We ran r2SCAN+D3(BJ) on monoclinic GaN4ScY2(010) (C2/m) (film thickness 8.1 Å) and found that its surface energy σ is 2.56 J m⁻². We ran HSE06 hybrid DFT on a Te_{As} center (next to 3 Al and 1 In) in monoclinic Al2AsIn2Sb3 (Cm) (substituted fraction x = 1/6) (remark: doubtful) and found that its total spin moment per cell is 0.000 Bohr magnetons and its largest local spin magnetic moment μ_spin is 0.000 Bohr magnetons. When trigonal Co5Pd3(11-20) (P3m1) (film thickness 6.5 Å) is calculated with DFT (PBEsol), the E_vac − EF is 4.66 eV. As measured, Ba (bcc, Im-3m) has a band gap of 0 eV (a metal, no gap). When hcp barium is calculated with DFT (PBEsol), the theoretical band gap Eg is 0.00 eV. We ran SG4 on monoclinic Cs3Na5Te8 (Cm) (remark: doubtful: the cells may differ in a second way, such as a distortion that only some of them made, so their differences needn't come from the stated change) and found that its harmonic mean of the directional hole effective masses is 0.574 m₀. We ran DFT (PBEsol) on a B_{C} center (next to 1 Mo and 3 Si) in rhombohedral C5MoSi3W (R3m) (substituted fraction x = 1/20) and found that its substitution energy E_sub is 1.03 eV. We ran vdW-DF3-opt1 on Si substituting for C in TiCrC2 (P63/mmc) (1 in 16) (remark: doubtful: it includes the strain energy of another functional's geometry) and found that its substitution energy E_sub is 2.76 eV. When orthorhombic CuIrMg3(110) (Cmcm) (film thickness 8.6 Å) is calculated with r2SCAN+SOC, the E_vac − EF is 3.52 eV. We ran HISS on tetragonal CuPd2Sn (P4/mmm) and found that its DOS within ~0.4 eV of EF is 0.366 states/eV per atom. We ran DFT (PBEsol) on Mg2Hf2Pt4Sb3As (C2) and found that its V/N is 20.4 Å^3/atom. When Cs2La2SnPbF12 (P3) is calculated with PET-MAD-S 1.6 (machine-learned potential), the G_Hill is 19.74 GPa, the Young's modulus (Voigt–Reuss–Hill average) is 52.12 GPa, the ω_max(Γ) of the simulation cell is 404.5 cm⁻¹, the alloy formation enthalpy from the P321 parent compounds CsLaPbF6 and CsLaSnF6 is 1.521 meV/atom, the VRH Poisson's ratio is 0.320 and the longitudinal wave velocity of the polycrystalline aggregate is 3.593 km s⁻¹. When a Br_{Se} center (next to 3 Ta) in a sheet of CSe2TaV (25% Br doping) is calculated with SCAN (remark: doubtful), the E_vac − EF is 4.22 eV. When trigonal O6SbTeTl(11-20) (P312) (film thickness 5.3 Å) is calculated with SevenNet-0 (machine-learned potential), the surface energy σ is 0.60 J m⁻². When a N_{O} center (1-fold site) in tetragonal O3PbV (P4mm) (4.17% N doping) is calculated with DFT-LDA, the DOS within ~0.4 eV of EF is 0.385 states/eV per atom, the spin polarisation of the electronic states near the Fermi level is 84.46 %, the total spin moment per cell is 6.93 Bohr magnetons and the largest local spin magnetic moment μ_spin is 1.052 Bohr magnetons. When an Ag_{Ru} center in tetragonal CGa2Ru2Y (P4/mmm) (substituted fraction x = 1/8) is calculated with r2SCAN meta-GGA, the unit cell dimension a is 4.115 angstrom, the c is 5.489 angstrom, the average distance from the impurity site to the 2 nearest atoms is 2.156 angstrom and the per-atom volume change ΔV/V0 is 1.724 %. We ran DFT (PBEsol) on orthorhombic B8IrPt3 (Fmm2) and found that its formation energy per atom is 0.09 eV atom⁻¹. When MoWCoNi2Si4 (Cm) is calculated with HSE06 hybrid DFT, the theoretical band gap Eg is 0.00 eV. We ran N12 on a Pt_{Ru} center in filled skutterudite As12LaRu4 (Im-3) (substituted fraction x = 1/8) (remark: doubtful: it includes the strain energy of another functional's geometry) and found that its substitution energy E_sub is -0.79 eV. We ran vdW-DF3-opt1 on Na substituting for Sn in A15 Mo3Sn (Pm-3n) (1 in 8) and found that its DOS within ~0.4 eV of EF is 0.574 states/eV per atom. When cubic Y2C (diyttrium carbide) (Fd-3m) is calculated with r2SCAN+SOC, the DOS within ~0.4 eV of EF is 0.775 states/eV per atom. When a V_{Ga}× center in tetragonal AgAu2BaGa (I-4m2) (pure-element reservoirs, 25-atom supercell) is calculated with r2SCAN meta-GGA, the formation enthalpy is 0.77 eV. When a neutral O interstitial in PtTiNb2S8 (P3m1) (36-atom cell) is calculated with DFT (PBEsol), the DOS within ~0.4 eV of EF is 0.355 states/eV per atom. When rhombohedral Co2Ga4IrNi(11-20) (R-3m) (film thickness 6.2 Å) is calculated with HSE06 hybrid DFT, the theoretical band gap Eg is 0.00 eV. When a Cu_{i}× center in cubic AsBr6Cs2Na (Fm-3m) (periodic cell with 30 atoms) is calculated with BEEF-vdW, the total spin moment per cell is 0.999 Bohr magnetons and the largest local spin magnetic moment μ_spin is 0.249 Bohr magnetons. We ran PBEsol+DMFT on Pb substituting for In in TiAl3-type Pd3In (I4/mmm) (1 in 8) and found that its largest paramagnetic-state d-shell local moment at long times is 0.019 Bohr magnetons and its largest instantaneous d-shell moment m_inst is 0.686 Bohr magnetons. When a (001)-oriented slab of ThC (thorium monocarbide) (~8 Å thick, outermost Th replaced by Y) is calculated with v2-sregTM, the DOS within ~0.2 eV of EF is 0.778 states/eV per atom. We ran PBEsol+DMFT on trigonal PtSe3TeTi (P3m1) and found that its largest paramagnetic-state d-shell local moment at long times is 0.177 Bohr magnetons and its largest instantaneous d-shell moment m_inst is 1.472 Bohr magnetons. When a Br_{I} center (site 2 of 3) in hexagonal I7Ta3Te (P6_3mc) (substituted fraction x = 1/28) is calculated with MACE-MPA-0+D3(BJ) (machine-learned potential), the substitution energy E_sub is -0.47 eV. We ran HISS+SOC on a (100)-oriented slab of Pb2S3Sn (parent-cubic {110} orientation, thickness of about 8 Å, with replacement of the outermost lead by zinc) and found that its theoretical band gap Eg is 1.45 eV. As measured, NiWO4 (P2/c) has an ordered moment of 2.25 μB (for Ni, by neutron diffraction, on a single crystal). When wolframite nickel tungstate is calculated with vdW-DF-C09 (remark: not the ground state), the largest local spin magnetic moment μ_spin is 1.523 Bohr magnetons. We ran r2SCAN meta-GGA on tetragonal CuOPU(100) (P4/nmm) (film thickness 7.4 Å) (remark: doubtful: it includes the strain energy of another functional's geometry) and found that its surface energy σ is 1.17 J m⁻². We ran HSE06 hybrid DFT on tetragonal In5Ni2Zr(100) (I4/mmm) (film thickness 6.5 Å) and found that its DOS within ~0.2 eV of EF is 0.413 states/eV per atom.